Formula & Space group & Method & Remark & Result & measured \\
\hline
MnGa2S4 & I-4 & r²SCAN & - & largest atomic moment 4.21 μB; magnetisation 0.00 T; lead of parallel spins over the best other order -7 meV per magnetic atom & - \\
trigonal lithium indium niobium oxide Li$_{13}$InNb$_{14}$O$_{28}$ & P3 & r²SCAN & - & largest atomic moment 0.93 μB; magnetisation 0.04 T; lead of parallel spins over the best other order 2 meV per magnetic atom & - \\
orthorhombic barium strontium copper oxide BaSr$_3$Cu$_{12}$O$_{16}$ & Immm & HSE06 & the magnetic order is undecided & largest atomic moment 0.69 μB; magnetisation 0.00 T; lead of parallel spins over the best other order -107 meV per magnetic atom & - \\
Zr19O4N17 & R3m & r²SCAN & the magnetic order is undecided & largest atomic moment 0.15 μB; magnetisation 0.01 T; size of the spin polarisation at Fermi level 30 % & - \\
monoclinic gadolinium actinium uranium oxide GdAcUO$_6$ & P2$_1$/m & r²SCAN & - & largest atomic moment 6.84 μB; magnetisation 0.00 T; lead of parallel spins over the best other order -1 meV per magnetic atom & - \\
orthorhombic cobalt manganese oxide CoMnO$_4$ & Pmc2$_1$ & r²SCAN+U+rVV10 & - & largest atomic moment 2.67 μB; magnetisation 0.76 T; lead of parallel spins over the best other order 1 meV per magnetic atom & - \\
La2AlVO6 & C2/m & HSE06 & - & largest atomic moment 1.49 μB; magnetisation 0.00 T; lead of parallel spins over the best other order -2 meV per magnetic atom & - \\
FePt2Zn & I4/mmm & r²SCAN & - & largest atomic moment 3.44 μB; magnetisation 0.82 T; size of the spin polarisation at Fermi level 7 %; lead of parallel spins over the best other order 101 meV per magnetic atom & - \\
cubic CaCu$_3$Ti$_2$Ta$_2$O$_{12}$ & Pn-3 & r²SCAN & the magnetic order is undecided & largest atomic moment 0.30 μB; magnetisation 0.05 T; size of the spin polarisation at Fermi level 100 %; lead of parallel spins over the best other order 2 meV per magnetic atom & - \\
Sr3Ni4 & C2/m & r²SCAN+rVV10 & the magnetic order is undecided & largest atomic moment 0.43 μB; magnetisation 0.06 T; size of the spin polarisation at Fermi level 27 %; lead of parallel spins over the best other order 0.0 meV per magnetic atom & - \\
trigonal nickel cobalt tantalum telluride NiCo$_2$Ta$_3$Te$_6$ & P31m & r²SCAN+rVV10 & the magnetic order is undecided & largest atomic moment 0.18 μB; magnetisation 0.00 T; size of the spin polarisation at Fermi level 0.00 %; lead of parallel spins over the best other order -1 meV per magnetic atom & - \\
cubic Ni$_2$SiO$_4$ & Fd-3m & r²SCAN+U & - & largest atomic moment 1.70 μB; magnetisation 0.00 T; lead of parallel spins over the best other order -2 meV per magnetic atom & Ni2SiO4 (Pnma): ordered moment = 2.08 μB (for Ni, the larger of two sites' moments, at 2 K, by neutron diffraction, on a powder) \\
orthorhombic calcium copper nickel oxide Ca$_7$Cu$_8$NiO$_{16}$ & Pmm2 & HSE06 & - & largest atomic moment 1.71 μB; magnetisation 0.06 T & - \\
rhombohedral magnesium nickel titanium oxide Mg$_3$NiTi$_4$O$_{12}$ & R-3 & r²SCAN & the magnetic order is undecided & largest atomic moment 1.63 μB; magnetisation 0.11 T; lead of parallel spins over the best other order -1 meV per magnetic atom & - \\
rhombohedral gadolinium lutetium titanium oxide Gd$_3$LuTi$_4$O$_{14}$ & R-3m & r²SCAN & the magnetic order is undecided & largest atomic moment 6.83 μB; magnetisation 0.31 T; lead of parallel spins over the best other order -2 meV per magnetic atom & - \\
Mn4Pd9In3 & I4/mmm & r²SCAN & - & largest atomic moment 4.25 μB; magnetisation 0.02 T; size of the spin polarisation at Fermi level 22 %; lead of parallel spins over the best other order -11 meV per magnetic atom & - \\